{"compound": "2H-WSSe", "space_group": "P63mc", "measured": "WSSe (P3m1): optical gap = 1.84 eV (film, 1 layer, photoluminescence band centre)", "method": "PBE+D3(BJ)", "calculated band gap [eV]": 0.8}
{"compound": "NaAgH2F4", "space_group": "C2/m", "system": "(0 1 0) surface plane, 8.8 Å film", "method": "HSEsol", "calculated band gap [eV]": 4.7}
{"compound": "MoFeGa", "space_group": "I4mm", "system": "(100) surface, 7.1 Å film", "method": "DFT (PBEsol)", "remark": "doubtful", "calculated band gap [eV]": 0.0}
{"compound": "Bi3Se4", "space_group": "R-3m", "system": "sheet, 1 layer", "method": "PBE+D3", "calculated band gap [eV]": 0.0}
{"compound": "YScN2", "space_group": "P4/mmm", "system": "(1 1 0) surface plane, 9.5 Å film", "method": "DFT (PBEsol)", "remark": "doubtful: the gap is so narrow that the bands may be crossed or inverted", "calculated band gap [eV]": 0.1}
{"compound": "wurtzite-kesterite Ag2ZnSiS4", "measured": "optical gap = 3.28 eV (at an unstated temperature, by diffuse reflectance spectroscopy)", "method": "DFT (PBEsol)", "calculated band gap [eV]": 1.7}
{"compound": "K2HfF6", "space_group": "C2/c", "method": "HSE06 hybrid DFT", "calculated band gap [eV]": 8.7}
{"compound": "Sn2Pt2S4Te3Se", "system": "sheet", "method": "DFT (PBEsol)", "remark": "doubtful: the gap is so narrow that the bands may be crossed or inverted", "calculated band gap [eV]": 0.0}
{"compound": "H2CrO2", "space_group": "Cmc2_1", "system": "sheet, 1 layer", "method": "r2SCAN meta-GGA", "remark": "not the ground state", "calculated band gap [eV]": 1.1}
{"compound": "Au4CuAgSn6", "space_group": "P3m1", "method": "DFT (PBEsol)", "calculated band gap [eV]": 0.0}
{"compound": "Si3H", "space_group": "P-3m1", "method": "HSEsol", "remark": "doubtful: the step to a band edge, which was taken from another method's bands, may not hold here", "calculated band gap [eV]": 1.4}
{"compound": "ZrGe2Si3N8", "space_group": "Pm", "method": "HSE06 hybrid DFT", "calculated band gap [eV]": 3.7}
{"compound": "Ga4PN3", "space_group": "P-43m", "method": "r2SCAN meta-GGA", "remark": "doubtful: so small a gap may close between the k-points", "calculated band gap [eV]": 0.1}
{"compound": "rhombohedral Bi2Se3", "space_group": "R-3m", "system": "sheet, 3 layers", "measured": "Bi2Se3 (tetradymite-type, 2 quintuple layers, R-3m): optical gap = 0.8 eV (few layers, film, 2 layers, optical absorption)", "method": "HSE06@PBE", "calculated band gap [eV]": 0.9}
{"compound": "ordered MoSi0.5Ge0.5", "space_group": "P2_1", "system": "(1 0 0) surface plane, 14.8 Å film", "method": "r2SCAN meta-GGA", "calculated band gap [eV]": 0.0}
{"compound": "WMoO6", "space_group": "Pmn21", "system": "sheet, 2 layers", "method": "rVV10", "calculated band gap [eV]": 1.3}